Simulation summary

Formula	Symmetry	Functional	Mean atomic volume [Å3/atom]	measured
orthorhombic tridymite (SiO$_2$)	No. 20	non-SCC DFTB (tight binding)	13.9	volume 15.08 Å³/atom (diffraction)
AlScGa$_2$O$_6$	No. 8	SevenNet-l3i5 (machine-learned potential)	11.1	-
Zn$_2$Hg$_4$Se$_2$STe$_3$	No. 6	PBEsol	28.8	-
Sr	Im-3m	r2SCAN	55.6	Sr (Fm-3m): volume 56.32 Å³/atom (diffraction)